Calculated properties

| Compound | Space group | Theory | Remark | Formation energy [eV/atom] | experiment |
|---|---|---|---|---|---|
| rock salt SnTe | Fm-3m | DFT-LDA | doubtful: it includes the strain energy of another functional's geometry | -0.27 | formation enthalpy = -0.3144 eV/atom (298 K, mass spectrometry of the vapour) |